At the PET-OMAD-S+D3(BJ) (machine-learned potential) level, CaSr2BaSe4 (space group P2/m) (ε_[100] = -3%, uniaxial) (remark: without LO-TO splitting) shows a highest phonon wavenumber at q = 0 (without LO–TO splitting) of 194 cm-1.
According to PET-OMat-S (machine-learned potential), VAgZnO4 (space group I-4) (remark: without LO-TO splitting) has a highest phonon wavenumber at q = 0 (without LO–TO splitting) of 806 cm-1.
According to DFT (r2SCAN), Cu2SrSiSSe3 (space group P1) (remark: without LO-TO splitting) has a highest phonon wavenumber at q = 0 (without LO–TO splitting) of 477 cm-1.
According to DFT (PBEsol), KAg2SbSe4 (space group I-42m) (+1% biaxial strain in the (100) plane) (remark: without LO-TO splitting) has a highest phonon wavenumber at q = 0 (without LO–TO splitting) of 239 cm-1.
At the PET-OMAD-S (machine-learned potential) level, Ba2SbCl (space group R-3m) (remark: without LO-TO splitting) shows a highest phonon wavenumber at q = 0 (without LO–TO splitting) of 120 cm-1.
At the PET-OMat-S (machine-learned potential) level, Hg2Be3S5 (space group R3m) (remark: without LO-TO splitting) shows a highest phonon wavenumber at q = 0 (without LO–TO splitting) of 630 cm-1.
According to MACE-MPA-0+D3(BJ) (machine-learned potential), HfSeH2 (space group R-3m) ((0001) plane strained biaxially by -3%, remaining dimensions unchanged) (remark: without LO-TO splitting) has a highest phonon wavenumber at q = 0 (without LO–TO splitting) of 1467 cm-1.
According to MACE-MPA-0 (machine-learned potential), Ti2PdAl3 (space group R-3m) (remark: without LO-TO splitting) has a highest phonon wavenumber at q = 0 (without LO–TO splitting) of 450 cm-1.
At the PET-OMat-S (machine-learned potential) level, Cs5RbP2 (space group P3m1) (remark: without LO-TO splitting) shows a highest phonon wavenumber at q = 0 (without LO–TO splitting) of 135 cm-1.
According to DFT (LDA), rock-salt PbSe (space group Fm-3m) ((110) plane strained biaxially by +2.4%, remaining dimensions unchanged) (remark: without LO-TO splitting) has a highest phonon wavenumber at q = 0 (without LO–TO splitting) of 42 cm-1. Measurements on unstrained PbSe (Fm-3m) find a zone-centre TO phonon of 44 cm⁻¹ (300 K).
According to DFT (PBEsol), TiSrF6 (space group R-3) (remark: without LO-TO splitting) has a highest phonon wavenumber at q = 0 (without LO–TO splitting) of 631 cm-1.
According to PET-OMat-S (machine-learned potential), PtNiGe (space group F-43m) (remark: without LO-TO splitting) has a highest phonon wavenumber at q = 0 (without LO–TO splitting) of 234 cm-1.
At the DFT (PBEsol) level, Ca4SbTe2Cl (space group I4/mmm) (remark: without LO-TO splitting) shows a highest phonon wavenumber at q = 0 (without LO–TO splitting) of 191 cm-1.
At the SOGGA level, chalcopyrite CdGeAs2 (space group I-42d) (+3.6% shear strain between [001] and [110]) (remark: without LO-TO splitting) shows a highest phonon wavenumber at q = 0 (without LO–TO splitting) of 269 cm-1. Experimentally, unstrained CdGeAs2 (I-42d) has a highest zone-centre phonon of 273.7 cm⁻¹ (room-temperature micro-Raman).
At the DFT (PBEsol) level, PdTa2 (space group I4/mmm) (remark: without LO-TO splitting) shows a highest phonon wavenumber at q = 0 (without LO–TO splitting) of 173 cm-1.
According to PET-OMat-S (machine-learned potential), Sn2Ga2Zn2Sb5P (space group C2) (remark: without LO-TO splitting) has a highest phonon wavenumber at q = 0 (without LO–TO splitting) of 276 cm-1.